DFT results

Task: estimate the HSE06 result for oxygen-site chlorine (Cl<sub>O</sub>) in hexagonal Fr<sub>3</sub>IO (P6<sub>3</sub>/mmc) (1 out of 6).
Answer: computed widest gap in the density of states around E<sub>F</sub> 2.169 eV and computed E<sub>LUMO</sub> − E<sub>HOMO</sub> 0.000 eV

Q: What does HISS give for vanadium-site tantalum (Ta<sub>V</sub>) (site 1 of 3) in monoclinic NbO<sub>10</sub>V<sub>3</sub> (Pm) (8.33% Ta substitution)?
A: The computed widest gap in the density of states around E<sub>F</sub> is 3.917 eV and the computed E<sub>LUMO</sub> − E<sub>HOMO</sub> is 3.917 eV.

Q: What does HSE06 give for nitrogen-site carbon (C<sub>N</sub>) (site 2 of 3) in monoclinic Al<sub>3</sub>Ga<sub>2</sub>N<sub>5</sub> (C2/m) (1 out of 20)?
A: The computed widest gap in the density of states around E<sub>F</sub> is 2.918 eV, the computed E<sub>LUMO</sub> − E<sub>HOMO</sub> is 0.000 eV, the total magnetic moment per cell is 1 μ_B and the largest local spin magnetic moment μ<sub>spin</sub> is 0.298 μ_B.
Measurements on Al3Ga2N5 (alloy, P63mc) find a band gap of 5.0 eV (film, 10 K, band-edge photoluminescence peak).

Task: estimate the HSE06 result for Rh substituting for Mo in ZnMoO4 (P2/c) (1 in 4).
Answer: computed widest gap in the density of states around E<sub>F</sub> 1.813 eV, computed E<sub>LUMO</sub> − E<sub>HOMO</sub> 1.813 eV, total magnetic moment per cell 3 μ_B and largest local spin magnetic moment μ<sub>spin</sub> 1.261 μ_B
As measured, undoped ZnMoO4 (wolframite, P2/c) has a band gap of 3.22 eV.